Simulation summary

CaBi2NpO8 (Cmmm) was studied in r2SCAN, where its heat of formation equals -2.11 eV/atom.
Mg6In2Ga (C2/m) was studied in r2SCAN, where its heat of formation equals -0.06 eV/atom.
Zr2Ga (P63/mmc) was studied in r2SCAN, where its heat of formation equals -0.49 eV/atom. Measurements on Zr2Ga (I4/mcm) find a formation enthalpy of -160.2 kJ/mol, or -0.5535 eV/atom (powder, high-temperature direct synthesis calorimetry).
Within r2SCAN, DyHoO2Te (P21/m) is found to have a heat of formation of -3.31 eV/atom.
Within r²SCAN+rVV10, AgGaGe2Se6 (Cc) is found to have a heat of formation of -0.38 eV/atom.
Within r2SCAN, Ag5Au3S4 (P1) is found to have a heat of formation of -0.11 eV/atom.
Sr2FeHfO6 (Fm-3m) was studied in r²SCAN+U, where its heat of formation equals -2.93 eV/atom.
Within r2SCAN, Fe3Si (P63/mmc) is found to have a heat of formation of -0.16 eV/atom. When Fe3Si (Fm-3m) is measured, the formation enthalpy is -93.8 kJ/mol, or -0.243 eV/atom (298 K).
Within r2SCAN, LaInGe2 (P42mc) is found to have a heat of formation of -0.51 eV/atom.
Within r2SCAN, TiPt4Al3 (Pmma) is found to have a heat of formation of -1.01 eV/atom.
CrNb2O6 (C2/c) was studied in r²SCAN+U, where its heat of formation equals -2.75 eV/atom.
Within r2SCAN, SrAu4Zn (C2/m) is found to have a heat of formation of -0.48 eV/atom.
Within r2SCAN, CdAl2TeO6 (C2/c) is found to have a heat of formation of -2.20 eV/atom.
Ni3Ge2O5(OH)4 (P31m) was studied in r²SCAN+U+rVV10, where its heat of formation equals -1.44 eV/atom.
CrPtZn2 (Fm-3m) was studied in r2SCAN, where its heat of formation equals -0.39 eV/atom.
CrNi4Cu (P4/mmm) was studied in r2SCAN, where its heat of formation equals 0.04 eV/atom.
Tl4HgPu3O12 (C2/m) was studied in r²SCAN+U, where its heat of formation equals -1.86 eV/atom.
Within r2SCAN, Hf3MnCo2 (P4/mmm) is found to have a heat of formation of -0.28 eV/atom.
Ba3AlN3 (P21/c) was studied in r2SCAN, where its heat of formation equals -0.89 eV/atom.
Within r2SCAN, Ta5Al4 (P63/mcm) is found to have a heat of formation of -0.24 eV/atom.
Within r2SCAN, Ba2Au4ZnSi3 (P-4m2) is found to have a heat of formation of -0.51 eV/atom.
Within r2SCAN, KZnP3O9 (R3) is found to have a heat of formation of -2.32 eV/atom.
Ca2AgSi3 (Fddd) was studied in r2SCAN, where its heat of formation equals -0.52 eV/atom.
Co2InGa (P4/mmm) was studied in r2SCAN, where its heat of formation equals 0.02 eV/atom.
Within r2SCAN, Nd2(CO3)3 (I213) is found to have a heat of formation of -2.42 eV/atom.
Within r2SCAN, BaPbF4 (P4/mmm) is found to have a heat of formation of -3.36 eV/atom.
C7H11N3O2S (P-1) was studied in r²SCAN+rVV10, where its heat of formation equals -0.12 eV/atom.
Within r2SCAN, Mg6PdIn2 (P-62m) is found to have a heat of formation of -0.28 eV/atom.
HfZn11Al (C2/m) was studied in r2SCAN, where its heat of formation equals -0.09 eV/atom.
Within r2SCAN, Ca2Cu6Sb5 (I4/mmm) is found to have a heat of formation of -0.26 eV/atom.
Within r2SCAN, Mg16CrAl12 (R3m) is found to have a heat of formation of -0.01 eV/atom.
Within r2SCAN, YRh2Zn2 (P4/mbm) is found to have a heat of formation of -0.57 eV/atom.